{"formula": "SrAlTaO5", "sg": "C2/c", "xc": "r²SCAN", "volume [Å³/atom]": 13}
{"formula": "Sn3S", "sg": "Pmm2", "xc": "r2SCAN+rVV10", "volume [Å³/atom]": 27}
{"formula": "CdBe2Se3", "sg": "Cmc2_1", "xc": "r2SCAN+rVV10", "volume [Å³/atom]": 20}
{"formula": "Ta2Mn", "sg": "I4/mmm", "xc": "OFR2", "volume [Å³/atom]": 15}
{"formula": "SrAu2O4", "sg": "I41/a", "xc": "HSE06", "volume [Å³/atom]": 14, "expt.": "volume = 13.88 Å³/atom (diffraction)"}
{"formula": "Nb3Cr3N", "sg": "Fd-3m", "xc": "r²SCAN", "volume [Å³/atom]": 13}
{"formula": "TaRh6In5", "sg": "P-3m1", "xc": "r²SCAN", "volume [Å³/atom]": 16}
{"formula": "Li3CuF6", "sg": "R-3", "xc": "r²SCAN", "volume [Å³/atom]": 10}